With r²SCAN+D3(BJ), we obtain for In-site Hg (HgIn) (4-fold site) in ordered In1.5Al0.5Se3 [Cm, No. 8] (1 in 12) a substitution energy of 2.1 eV.
In experiments on CaGeO3 (Pnma), the volume is 10.32 Å³/atom (diffraction). Calculations on calcium metagermanate perovskite [Pnma, No. 62] with DFT-PBEsol yield a volume of 10 Å³ per atom.
Calculations on Zn2Al3MnS8 [R-3m, No. 166] with BLYP (remark: doubtful: it includes the strain energy of another functional's geometry) yield a formation energy of -1.0 eV per atom.
Calculations on Ga2Al3PAs4 [R3m] with SCAN+rVV10 yield a hole mass (harmonic mean over directions) of 0.219 m_e.
Calculations on Te-site Sb (SbTe) (site 2 of 2) in ordered PbSe0.5Te0.5 [Imma, No. 74] (25% Sb) with DFT-r2SCAN yield a calculated gap between filled and empty levels of 0.000 eV.
With HSEsol, we obtain for Rb2NaAs [Cmcm] a calculated band gap of 0.6 eV.
When Li4WO5 (P-1) is measured, the band gap is 4.12 eV (powder, UV-Vis diffuse reflectance). Calculations on Li4WO5 [P-1] with DFT-HSE06 yield a calculated widest gap near the Fermi level of 5.080 eV and a calculated gap between filled and empty levels of 5.080 eV.
With MS-B86bl, we obtain for a film, in (010) orientation, of HfZr3Nb (about 14 Å thick (on the ordered crystal's own axes), with Sc for the outermost Zr) a density of states within about 0.2 eV of the Fermi level of 1.411 states/eV per atom.
Calculations on BaSr2Bi2 [P-3m1, No. 164] with RPA@r²SCAN (remark: doubtful: it includes the strain energy of another functional's geometry) yield an energy of mixing from Sr3Bi2 and Ba3Bi2 in the P-3m1 structure of -12.74 meV/atom.
Calculations on the (100) surface of ZrIrP [Pnma] (16.2 Å film) with optB88-vdW yield a work function of 4.3 eV.
With v2-sregTM, we obtain for the (110) surface plane of MoRu2Ni2 [I4mm, No. 107] (5.5 Å film) a work function of 4.8 eV.
With DFT-r2SCAN, we obtain for FrK2Ag2AuBi2 [C2/m, No. 12] a formation energy of -0.4 eV per atom.
Calculations on MgGe2O5 [C2/c, No. 15] with DFT-PBEsol (remark: doubtful) yield a hole mass (harmonic mean over directions) of 2.938 m_e.
In experiments on CaCO3 (trigonal, R-3c), the formation enthalpy is -1207 kJ/mol, or -2.502 eV/atom. With mBEEF, we obtain for calcium carbonate (CaCO3) [P-1, No. 2] (remark: doubtful: it includes the strain energy of another functional's geometry) a formation energy of -2.5 eV per atom.
With N12, we obtain for the (110) surface of La8AgCu2 [C2/m] (9.9 Å film) (remark: doubtful: it includes the strain energy of another functional's geometry) a surface energy of 1.0 J/m².
With DFT-HSE06, we obtain for Ta substituting for Zr (site 1 of 3) in Zr5Ga2C3 [C2/m] (1 in 15) a density of states within about 0.4 eV of the Fermi level of 0.238 states/eV per atom.
With DFT-PBEsol, we obtain for Rb substituting for K in KNbO3 [Fd-3m] (1 in 8) a substitution energy of 0.1 eV.
Calculations on Si substituting for Al in Mo3Co3Al2 [R32] (1 in 8) with DFT-r2SCAN yield a lattice constant a of 6.932 Å, a lattice constant c of 7.593 Å, a mean distance from the doped site to its 13 nearest neighbours of 2.665 Å and a change in volume per atom of -0.506 %.
Calculations on Re substituting for Ir in Ir [I4/mmm] (1 in 36) with rev-vdW-DF2 yield a density of states within about 0.4 eV of the Fermi level of 0.919 states/eV per atom.
With DFT-PBEsol, we obtain for SrAuBi [F-43m] a Poisson's ratio (Hill average) of 0.321, a longitudinal speed of sound in a polycrystal of 2.935 km/s, a transverse speed of sound in a polycrystal of 1.508 km/s and an elastic Debye temperature of 163.2 K.
Calculations on a neutral missing Sn atom (VSn) (8-fold site) in HfSn2SiO8 [I-4m2, No. 119] (48-atom cell, from the pure elements) with MACE-MPA-0 (machine-learned potential) yield a formation energy of 10.0 eV.
Calculations on Mo-site Nb (NbMo) in TiMoSi3C5 [P3m1, No. 156] (1 in 4) with DFT-r2SCAN (remark: doubtful: the average over energy may be far from the value at the Fermi level itself, and can even change the other way) yield a density of states within about 0.4 eV of the Fermi level of 0.275 states/eV per atom.
Calculations on a freestanding sheet of sodium hexachloropalladate (Na2PdCl6) [R-3, No. 148] (1 layer) with r²SCAN+D3(BJ) yield an electron affinity of 6.1 eV.
With DFT-PBEsol, we obtain for the (110) surface of MgSc3Fe2 [P4/mmm] (6.6 Å film) a net magnetic moment of 0.3 μB per atom.